compound & symmetry & experiment & functional & G [GPa] & elastic modulus (E) [GPa] \\
\hline
titanium nitride Ti16N17 & P-3m1 & - & r2SCAN+rVV10 & 177 & 441 \\
ScSbS3 & P2_1/m & - & r2SCAN+rVV10 & 19 & 49 \\
AuO2 & Pnma & - & r2SCAN+rVV10 & 29 & 79 \\
cesium radium niobium oxide CsRa2Nb3O10 & P4/mmm & - & r2SCAN & 48 & 122 \\
thallium niobium oxide Tl2Nb4O11 & P2_1/m & - & r2SCAN & 18 & 48 \\
Ni3SbAs & Pnma & - & r2SCAN & 44 & 118 \\
YB2C2 & P4/mbm & shear modulus = 87 GPa (polycrystal), Young's modulus = 207 GPa (polycrystal) & r2SCAN & 131 & 317 \\
bismuth rhenium oxide BiReO4 & Cmcm & - & r2SCAN & 70 & 181 \\
Ti6TaPd9 & Fmmm & - & r2SCAN & 42 & 116 \\
Ba3SrSn2RuO10 & P4/nmm & - & r2SCAN & 75 & 191 \\
Hf3NiPt2InSnSb & Imm2 & - & PBEsol & 70 & 180 \\
AcGe2 & P6/mmm & - & r2SCAN+rVV10 & 15 & 42 \\
rubidium beryllium selenide Rb2BeSe2 & Ibam & - & r2SCAN+rVV10 & 11 & 28 \\
VTe (vanadium monotelluride) & P4/nmm & - & r2SCAN+rVV10 & 18 & 43 \\
intermetallic FeRhSn & F-43m & - & r2SCAN & 35 & 98 \\
BaLaCuThS5 & Fmmm & - & r2SCAN & 35 & 90 \\
intermetallic Pd4Ag5 & I4/mmm & - & r2SCAN & 44 & 118 \\
Cd2V2O7 & C2/m & - & r2SCAN & 30 & 81 \\
CuHgBeAlTe4 & I-4 & - & r2SCAN & 26 & 67 \\
V2CN & P6_3/mmc & - & r2SCAN & 222 & 542 \\
MgGe2TeSe2 & P-3m1 & - & r2SCAN+rVV10 & 41 & 101 \\
W7Re2B4C7 & P-6m2 & - & r2SCAN & 300 & 715 \\
lithium copper gallium sulfide Li7CuGa8S16 & P-4 & - & r2SCAN+rVV10 & 26 & 67 \\
rubidium mercury selenide Rb2HgSe2 & C2/m & - & r2SCAN+rVV10 & 5 & 12 \\
Mg7PtV16O48 & P-1 & - & r2SCAN & 37 & 90 \\
strontium lutetium hafnium sulfide SrLu2Hf4S12 & P-31m & - & r2SCAN & 20 & 49 \\
CaMg3ScO4N & R3m & - & r2SCAN & 109 & 265 \\
arsenopyrite-type cobalt diantimonide & - & - & r2SCAN & 69 & 171 \\
hafnium titanium oxide Hf2TiO6 & Pbca & - & r2SCAN & 92 & 240 \\
MgTeO3 & Pnma & - & r2SCAN+U & 63 & 155 \\
Li2In & P-3m1 & - & r2SCAN & 26 & 61 \\
rubidium sodium oxide RbNaO & P4/nmm & - & r2SCAN & 18 & 47 \\